First-principles data

cristobalite-type BPO4 (I-4), C on O's site / HSE06 / transition level above valence band (-1/-2): 7.37 eV / transition level below conduction band (-1/-2): 2.15 eV
hcp Dy(10-10) surface, terminated by Dy over Dy / r2SCAN / tensile surface stress averaged over directions: 0.8 N/m
Ag2CdSnSe2S2 (Fmm2), (112) surface, ending in Ag2CdSnSe2S2 over Ag2CdSnSe2S2, from the bulk band edges / HSE06 / electron affinity: 5.24 eV
double perovskite Sr2CaMoO6, N substituting for O (NO), 4e site at (0.36, 0.23, 0.05), most favorable growth conditions for the defect / r2SCAN with HSE06 band edges (remark: further charges may be stable) / formation energy with Fermi level in mid gap: 1.98 eV
orthorhombic HfO2 (Pca21), complex formed by F substituting for O and a missing Hf atom (FO–VHf) / r2SCAN (remark: F_O–v_Hf(+1) can rearrange into a lower defect; the host may rearrange around F_O–v_Hf(+1); F_O–v_Hf can rearrange into a lower defect; v_Hf(0) can rearrange into a lower defect; the host may rearrange around v_Hf(0); v_Hf can rearrange into a lower defect) / binding energy (positive if they attract) (F_O(+1) + v_Hf(0) → F_O–v_Hf(+1)): 0.58 eV
monoclinic HfZrO4 (Pc), complex formed by W substituting for Hf and a missing O atom (WHf–VO), chemically ordered alloy / PBE0 (remark: some electrons of W_Hf–v_O(-4) may be the host's own; some electrons of W_Hf(-3) may be the host's own) / binding energy (positive if they attract) (W_Hf(-3) + v_O(-1) → W_Hf–v_O(-4)): 1.53 eV
tetragonal La5Sn3O(001) surface (I4/mcm), terminated by 2 La over SnO / r2SCAN / work function: 2.61 eV
tetragonal K2PdCl4(100) surface (P4/mmm), terminated by half a plane of K over 2 Cl / r2SCAN+rVV10 / surface energy: 0.27 J/m2
tetragonal GeS(100) surface (P4/nmm), terminated by half a plane of GeS over GeS, from the bulk band edges / HSE06 / ionization potential: 4.70 eV [expt.: GeS (orthorhombic layered, Pnma): ionisation energy 5.74 eV (XPS)]
MoSTe (P63/mmc), substitutionally disordered alloy / r2SCAN+rVV10 / mixing energy: 26.3 meV/atom / interaction parameter: 0.158 eV per shared site / density: 6.34 g/cm³ / volume above Vegard's law: 3.0 %
orthorhombic Ag2GeTe2S (Cmc21), missing Ag atom (VAg) / HSE06 / transition level above valence band (0/-1): 0.05 eV / transition level below conduction band (0/-1): 0.63 eV
θ-Al2O3 (C2/m), Ga on Al's site next to interstitial H / r2SCAN / metastable transition level above valence band (+1/0): 4.44 eV / metastable transition level above valence band (0/-1): 2.46 eV
tetragonal SrPdSn3 (I4mm), dilute limit of S doping / r2SCAN (remark: it replaces Sn; with a chemical potential of -0.09 eV for the replaced atom) / heat of solution from its element: -0.71 eV
hexagonal GeSb2Te4(10-110) surface, terminated by Te over Sb, from the bulk band edges / r2SCAN+rVV10 / ionization potential: 4.44 eV
rhombohedral BiSb3Te6 (R-3m) / r2SCAN+rVV10 / exfoliation energy: 20.0 meV/Å² / exfoliation energy: 64 meV/atom / layer ionisation energy: 5.23 eV
triclinic Ca4ZrTi3Si4O20(11-2) surface (P-1), terminated by 4 O over 4 O and Ca4ZrTi3Si4O4, from the bulk band edges / HSE06 / electron affinity: 3.32 eV
monoclinic Zn3TeSe2 (Cc), Li substituting for Zn (LiZn), 4a site at (0.02, 0.24, 0.5) / HSE06 / transition level above valence band (0/-1): 0.06 eV / transition level below conduction band (0/-1): 2.21 eV
MnOs2F12 (P-1) / r2SCAN+U+rVV10 / magnetic moment: 0.00 μB/atom
tetragonal MgBeSn2As4 (I-4), missing Mg atom (VMg), Δμ at the growth limit of lowest defect ΔHf / r2SCAN+rVV10 with HSE06 band edges / formation energy with Fermi level at valence band top (charge -2): 3.02 eV
GaN, complex formed by S substituting for N and a missing N atom (SN–VN) / HSE06 / transition level above valence band (+2/+1): 2.38 eV / transition level below conduction band (+2/+1): 0.82 eV / transition level above valence band (+1/0): 2.51 eV / transition level below conduction band (+1/0): 0.69 eV
hexagonal DyCuPb(10-10) surface (P63mc), terminated by CuPb over 2 Dy / r2SCAN / work function: 4.42 eV
HfS2 (R-3m), P on S's site, site 6c at 0 0 0.38 / HSE06 / transition level above valence band (+3/-1): 0.88 eV / transition level below conduction band (+3/-1): 0.94 eV
cubic In3GaO6 (Ia-3), F substituting for O (FO), Δμ at the growth limit of lowest defect ΔHf / r2SCAN with HSE06 band edges (remark: further charges may be stable) / formation energy with Fermi level in mid gap: -1.42 eV
monoclinic SrMgP3O2N5 (P21/c), S substituting for N (SN), 4e site at (0.01, 0.7, 0.8), most favorable growth conditions for the defect / r2SCAN with HSE06 band edges / formation energy with Fermi level in mid gap: 2.94 eV
tetragonal BaTi2As2O (P4/mmm) / r2SCAN / nearest neighbours (Ti–O): 2.02 Å / nearest neighbours (Ti–As): 2.69 Å / nearest neighbours (Ba–As): 3.44 Å
tetragonal RuRh4Al5(100) surface (P4/mmm), terminated by RuRh4 over 5 Al and, on the other side, terminated by 5 Al over RuRh4 / r2SCAN / mean surface energy: 3.11 J/m² / mean tensile surface stress averaged over directions: 2.0 N/m
trigonal NbTe2 (P-3m1) / r2SCAN+rVV10 / layer thickness between outermost nuclei: 3.65 Å / layer strain when freed: -0.2 % / layer spacing in the crystal: 6.90 Å / shortest contact between layers: 3.90 Å
alpha-V2O5 (Pmmn), interstitial V, in the growth that favours it most / r2SCAN+rVV10 with HSE06 band edges (remark: further charges may be stable) / formation energy with Fermi level in mid gap: -0.42 eV
La9Ru4In5 (I4/mmm), (110) surface, ending in In over 2 Ru / r2SCAN / tensile surface stress averaged over directions: 0.6 N/m
orthorhombic Zr3O3N2 (Cmcm), F substituting for O (FO), Wyckoff site 8f, x = 0, y = 0.04, z = 0.12, optimal growth conditions for forming this defect / r2SCAN with HSE06 band edges (remark: further charges may be stable) / formation energy with Fermi level at valence band top (charge +1): -2.34 eV / formation energy with Fermi level at valence band top (charge -1): 5.58 eV
BaGe2P2 (P42mc), Si on P's site / r2SCAN with HSE06 band edges / emission width at 300 K (electron capture at charge 0): 0.23 eV
Ti2GeC MAX phase (P63/mmc), (10-10) surface, ending in Ge (out of Ti2Ge) over 2 Ti (out of Ti2Ge) and 2 C / r2SCAN / tensile surface stress averaged over directions: 1.9 N/m